| compound | space group | case | theory | remark | result | experiment |
|---|---|---|---|---|---|---|
| Cd4SbB3O10 | Cm, monoclinic | - | PBE+D3 | - | electron effective mass 1.03 m_e | - |
| GeSi3O8 | Cmmm | - | PBE+D3(BJ) | - | volume 8.3 Å³/atom | - |
| CdZnS2 | P3m1 | - | HSE06@PBE | - | calculated band gap 2.28 eV | - |
| InScN2 | P3m1, trigonal | - | TPSS | - | calculated smallest direct gap 0.537 eV | - |
| ZnSnO2 | P4mm | - | HSE06@PBE | - | calculated band gap 2.19 eV | - |
| InSn3 | Fm-3m, cubic | -0.8% uniaxial strain parallel to [111] | r²SCAN | - | lattice constant a 7.582 Å; density 7.177 g/cm³; mean distance to the nearest neighbour 3.252 Å; shortest distance from Sn to its first shell of neighbours 3.248 Å; longest distance from Sn to its first shell of neighbours 3.295 Å; mean transverse strain 0.383 % | - |
| CoPt2Cu | R3m | - | EAM (force field) | - | elastic constant C44 53.99 GPa; Poisson's ratio (Hill average) 0.360; longitudinal speed of sound in a polycrystal 4.110 km/s; transverse speed of sound in a polycrystal 1.921 km/s; elastic Debye temperature 272.2 K | - |
| CrO3 | Ama2 | - | PET-MAD-S 1.6+D3(BJ) (machine-learned potential) | - | volume 13.9 Å³/atom | volume 14.71 Å³/atom (diffraction) |
| Mo2SSe3 | - | nanosheet | HSE06@PBE | doubtful | electron affinity 3.28 eV | - |
| CoNi3Si8 | P4/mmm | - | GGA-PBEsol | - | formation energy -0.51 eV/atom | - |
| Ni3Ag3Sn2 | Amm2, orthorhombic | - | r²SCAN | doubtful: it includes the strain energy of another functional's geometry | formation energy 0.12 eV/atom | - |
| Fe2Co2PtNi3 | Pmm2, orthorhombic | -1.6% uniaxial strain parallel to [100] | SevenNet-0 (machine-learned potential) | - | energy relative to the unstrained cell 0.554 meV/atom; uniaxial stress, positive in tension -0.927 GPa | - |
| monoclinic InSe | C2/m | - | r2SCAN+D3(BJ)-ATM | doubtful: it relaxed to a cell whose proportions differ from the given one's by over 8% | volume 27.2 Å³/atom | - |
| nickel | - | - | GGA-PBEsol | - | magnetic moment 0.66 μB/atom | saturation moment per atom 0.6 μB (fcc) |
| LiAlPCl | R3m, rhombohedral | - | PET-OMAD-S (machine-learned potential) | - | formation energy -0.26 eV/atom | - |
| TiGeN2O | Cc, monoclinic | [001]–[100] shear strain: +2.25% | r²SCAN | - | hole mass (harmonic mean over directions) 2.056 m_e; energy relative to the unstrained cell 0.628 meV/atom; shear stress 0.581 GPa | - |
| CrPSe4 | - | nanosheet, isotropic in-plane strain of +6% | DFT-LDA | - | electron affinity 5.36 eV | - |
| PtAgCu3 | R3m, rhombohedral | - | PET-OMAD-S (machine-learned potential) | - | volume 13.3 Å³/atom | - |
| AlB5N6 | P-6m2, hexagonal | - | PET-OMAD-S (machine-learned potential) | doubtful: it includes the strain energy of another functional's geometry | formation energy -0.80 eV/atom | - |
| Si2GeN4 | P2_1/m, monoclinic | -1% uniaxial strain parallel to [100] | DFT-LDA | - | volume 10.9 Å³/atom | - |
| TaMo3S5Se3 | Pm | - | PBE+D3(BJ) | - | shortest distance from S to its first shell of neighbours 2.405 Å; longest distance from S to its first shell of neighbours 2.438 Å | - |
| In2GaAlO6 | R3, rhombohedral | - | PBE+D3 | - | volume 11.2 Å³/atom | - |
| Cd3HgZn2Te6 | P3m1, trigonal | - | BLYP | - | calculated band gap 0.34 eV | - |
| Sb2OS2 | - | sheet, +2.4% uniaxial strain in its plane, at right angles to a shortest lattice vector | PBEsol+D3 | - | energy relative to the unstrained cell 1.972 meV/atom; uniaxial stress, positive in tension 0.618 N/m | - |